{"formula": "monoclinic ordered Ge2.5Sn0.5N4", "sg": "No. 6", "xc": "DFT-PBE", "volume [A^3/atom]": 13}
{"formula": "orthorhombic HfSnSi2O8", "sg": "No. 47", "xc": "DFT-PBEsol", "volume [A^3/atom]": 10}
{"formula": "cubic intermetallic MnRhLi2", "sg": "No. 225", "case": "under 3 GPa pressure", "xc": "PET-OMat-S (machine-learned potential)", "volume [A^3/atom]": 13}
{"formula": "tetragonal ordered Sn0.25Si0.25Ge0.5", "sg": "No. 115", "case": "under uniaxial strain of +1.2% in the [001] direction", "xc": "DFT-PBEsol", "volume [A^3/atom]": 26}
{"formula": "tetragonal cesium vanadium oxide (Cs2V4O9)", "sg": "No. 84", "xc": "PBE+U", "volume [A^3/atom]": 18}
{"formula": "rhombohedral ordered Mg0.5Zn0.5O", "sg": "No. 166", "xc": "revPBE+D3(BJ)+U", "volume [A^3/atom]": 9}
{"formula": "hexagonal TiSiC2", "sg": "No. 186", "xc": "MACE-MPA-0 (machine-learned potential)", "volume [A^3/atom]": 12}
{"formula": "tetragonal intermetallic Mn3Al", "sg": "No. 139", "case": "(001) plane strained biaxially by -1%", "xc": "DFT (r2SCAN)", "volume [A^3/atom]": 13}
{"formula": "pyrochlore Bi2Ti2O7", "xc": "DFT (r2SCAN)", "volume [A^3/atom]": 13}
{"formula": "tetragonal lanthanum ruthenium phosphide (LaRu2P2)", "sg": "No. 139", "case": "(110) plane strained biaxially by -1.2%", "xc": "DFT-PBE", "volume [A^3/atom]": 17}
{"formula": "InGa2PAs2", "sg": "Imm2", "case": "-2% biaxial strain in the (001) plane", "xc": "DFT-PBEsol", "volume [A^3/atom]": 23}
{"formula": "rutile TiO2", "case": "under uniaxial strain of +3% in the [001] direction", "xc": "DFT-PBEsol", "volume [A^3/atom]": 10, "experiment": "unstrained TiO2 (P42/mnm): volume = 10.38 Å³/atom (diffraction)"}
{"formula": "monoclinic TiVGeSi3", "sg": "No. 5", "xc": "PET-MAD-S 1.6 (machine-learned potential)", "volume [A^3/atom]": 14}
{"formula": "cubic intermetallic GaNi2Cu", "sg": "No. 225", "xc": "PET-OMat-S (machine-learned potential)", "volume [A^3/atom]": 12}
{"formula": "Pb2SnS2Te", "sg": "Immm", "xc": "DFT-PBE", "volume [A^3/atom]": 29}
{"formula": "tetragonal intermetallic Mg17Ho2Co4", "sg": "No. 121", "xc": "DFT-PBE", "volume [A^3/atom]": 21}
{"formula": "monoclinic hafnium ruthenium vanadium sulfide (HfRuV2S8)", "sg": "No. 10", "xc": "MACE-MPA-0 (machine-learned potential)", "volume [A^3/atom]": 18}
{"formula": "hexagonal intermetallic AgSn4", "sg": "No. 187", "xc": "SevenNet-l3i5 (machine-learned potential)", "volume [A^3/atom]": 26}
{"formula": "hexagonal ordered CdSe0.5Te0.5", "sg": "No. 187", "xc": "DFT-PBE", "volume [A^3/atom]": 27}
{"formula": "Mn5Si3", "sg": "P63/mcm", "case": "-3% biaxial strain in the (0001) plane", "xc": "DFT-PBE", "volume [A^3/atom]": 11, "experiment": "unstrained Mn5Si3 (P63/mcm): volume = 12.38 Å³/atom (diffraction)"}
{"formula": "ScZnInO4", "sg": "R3m", "case": "+1% biaxial strain in the (0001) plane", "xc": "DFT-PBE", "volume [A^3/atom]": 13}
{"formula": "tetragonal intermetallic RuIn3", "sg": "No. 136", "xc": "DFT-PBE", "volume [A^3/atom]": 23}
{"formula": "Ca2MgHgN2I2", "sg": "Cmm2", "xc": "PBEsol+D3", "volume [A^3/atom]": 25}
{"formula": "orthorhombic ordered Hf0.25Ti0.75Si", "sg": "No. 47", "case": "(010) plane strained biaxially by +1.5%", "xc": "DFT-PBE", "volume [A^3/atom]": 16}
{"formula": "MgSnN2", "sg": "P3m1", "case": "at 12 GPa", "xc": "MS2", "volume [A^3/atom]": 13}
{"formula": "trigonal Cd2Zn2S3Se", "sg": "No. 156", "xc": "Stillinger-Weber (force field)", "volume [A^3/atom]": 23}
{"formula": "half-Heusler TiPtSn", "xc": "DFT-PBEsol", "volume [A^3/atom]": 19, "experiment": "volume = 19.48 Å³/atom (diffraction)"}
{"formula": "monoclinic WMo3SeTe7", "sg": "No. 6", "case": "(001) plane strained biaxially by +2.4%", "xc": "r²SCAN+D3(BJ)", "volume [A^3/atom]": 26}
{"formula": "PbSn3O8", "sg": "Cmmm", "xc": "DFT-PBE", "volume [A^3/atom]": 13}
{"formula": "EuCo6Ge6", "sg": "Cmcm", "xc": "PBE+U", "volume [A^3/atom]": 14}
{"formula": "monoclinic lanthanum lead tantalum oxide (LaPb2TaO6)", "sg": "No. 12", "case": "(001) plane strained biaxially by -2.4%", "xc": "DFT (r2SCAN)", "volume [A^3/atom]": 15}
{"formula": "B2NP", "sg": "P-6m2", "xc": "r²SCAN+D3(BJ)", "volume [A^3/atom]": 13}